- CoPd2Si6 (P-3m1): PET-OMat-S (machine-learned potential) polycrystalline shear modulus in the Voigt-Reuss-Hill approximation 38.89 GPa, isotropic Young's modulus in the Voigt–Reuss–Hill (VRH) scheme 106.4 GPa, C11 197.4 GPa, C12 105.8 GPa, C13 109.7 GPa, C33 168.3 GPa
- wurtzite Si0.5Ge0.5: hybrid DFT (HSE06) calculated band gap E_g 1.0 eV [observed: Si0.5Ge0.5 (alloy, amorphous): optical gap = 1.43 eV (film, hydrogenated a-Si,Ge:H, about 50 at.% Ge, magnetron sputtered, Tauc plot)]
- ordered Hf0.5Zr0.5Ge0.5Si0.5O4 (I-4, #82), +1.5% uniaxial strain along [100]: DFT-PBE (remark: doubtful) effective mass of electrons 1.56 m_e
- Li2Pt7Pd7 (Cm): DFT-PBE a-axis length 9.596 angstrom, unit cell dimension b 5.523 angstrom, lattice constant c 9.588 angstrom, D_calc 14.70 g/cm³, mean distance to the closest neighbouring atom 2.753 angstrom, β angle of the conventional unit cell 109.2 degrees
- ZrTi2N3 (Immm, #71), +1% biaxial strain in the (010) plane, other dimensions held: PET-OMat-S (machine-learned potential) strain-induced change in total energy 3.723 meV/atom, mean biaxial stress (tension positive) 5.521 GPa
- Ruddlesden-Popper Sr2SnO4 (I4/mmm, #139): PBE+D3 effective mass of electrons 0.36 m_e
- TiN: DFT-PBE average volume per atom 10 Å^3/atom [observed: volume = 9.49 Å³/atom (diffraction)]
- ordered Na0.5Li0.5Cl0.5Br0.5 (R3m, #160): PET-MAD-S 1.6 (machine-learned potential) bulk modulus K 28 GPa